DFT results

Formula  Symmetry  Method  Remark  Average volume per atom [Å^3/atom]  expt.
CsClF₆  R3̄  r2SCAN  -  16.9  -
Rb₂AlInAs₂O  P1  HSE06  -  26.2  -
In5NAs2Sb2  Cm  MACE-MPA-0 (machine-learned potential)  doubtful: this method may have relaxed the cell to another structure than the given one  29.7  -
Ga₄BNP₄  Cm  PBEsol  -  16.3  -
SrPbH₆  R3̄  MS2  -  11.7  -
CsNa₂CuS₂  I4/mmm  SevenNet-0 (machine-learned potential)  -  28.3  -
ScPtNiSn  F4̄3m  PET-OMat-S (machine-learned potential)  -  16.8  -
TaNb₂VS₁₀  Pm  HSE06+D3  -  27.9  -
ordered Zr₄Mo₀.₅W₀.₅Ge₃  I4̄2m  PBEsol  -  18.0  -
ordered Hg₀.₅Zn₀.₅S₀.₅Te₀.₅  Cm  Stillinger-Weber (force field)  -  26.3  -
CoPt₂Ni  R3̄m  PET-OMat-S (machine-learned potential)  -  13.5  -
Ti₅Mo₃  Pmm2  PBEsol  -  15.9  -
ordered Ta₀.₅Nb₀.₅As₀.₅P₀.₅  Cm  PBEsol  -  16.3  -
Sr₂CaNi₉  R3m  SevenNet-l3i5 (machine-learned potential)  -  15.2  -
SrAuO₂  R3̄m  MACE-MPA-0 (machine-learned potential)  -  20.4  -
SrO₂  I4/mmm  HSE06  -  14.0  volume = 13.76 Å³/atom (diffraction)